Calculated properties

formula, space group, system, functional, result, observed
YAu, Pm-3m, on the lattice of YCu, DFT-PBEsol, ΘD (elastic) 228.2 K, -
rock-salt HfN, Fm-3m, -, optB88-vdW, N(E) within ~0.2 eV of EF 0.307 states/eV per atom; mean magnitude of the group velocity on the Fermi surface 10.91 10⁵ m/s; directionally averaged bare plasma frequency 9.201 eV; direction-averaged ρλ 6.580 10⁻¹⁶ Ω m², "HfN (Fm-3m): plasma energy = 8.01 eV (film, 295 K, Drude-Lorentz fit to published optical spectra)"
AlCTi2 MAX phase, -, +1.5% biaxial strain in the (0001) plane, DFT (r2SCAN), V/N 14.2 Å^3/atom, -
tetragonal NiAl (nickel monoaluminide), "P4/mmm, no. 123", on the lattice of NiZn, DFT (r2SCAN), computed bandgap energy 0.00 eV, "unstrained NiAl (CsCl structure, Pm-3m): band gap = 0 eV (metallic, no gap)"